DFT results

Hf2TiCN2 (I4mm) (ε_biax = +0.5% in the (001) plane) was studied in PBEsol, where its cell length a equals 3.169 Å, its unit-cell edge length c equals 13.30 Å, its ρ equals 11.06 g cm⁻³, its mean nearest-neighbour (NN) spacing equals 2.163 Å, its shortest Hf–neighbor distance in the first coordination shell equals 2.168 Å and its largest Hf–ligand distance in the first coordination shell equals 2.343 Å.
Within PW91, Mg2AsH (P4/mmm) is found to have a bulk modulus of 60 GPa.
ordered MoS1.5Te0.5 (P3m1) (uniaxially strained by -1.5% along [0001]) was studied in PET-OMat-S+D3(BJ) (machine-learned potential), where its cell volume per atom equals 19 Å^3/atom.
GeSi3 (P3m1) (-1.5% biaxial strain in the (0001) plane) was studied in PBE, where its perpendicular strain ε⊥ along the (0001) normal equals 0.487 %.
chalcopyrite ZnGeAs2 (I-42d) (+0.5% uniaxial strain along [001]) was studied in PBE, where its energy relative to the unstrained structure equals 0.109 meV/atom and its σ (uniaxial, tension positive) equals 0.324 GPa.
Within r2SCAN, rock-salt ScN (Fm-3m) is found to have a cell volume per atom of 11 Å^3/atom. When it is measured, the volume is 10.94 Å³/atom (diffraction).
Within PBE, TaZr2NbSi4 (Pmmm) is found to have a DOS near EF (about ±0.2 eV) of 0.484 states/eV per atom.
A sheet of MoS2 (+3% uniaxial strain along a shortest lattice vector, other dimensions held) was studied in PET-OMat-S (machine-learned potential), where its lowest zone-center optical phonon frequency (negative if imaginary) equals 269.7 cm⁻¹.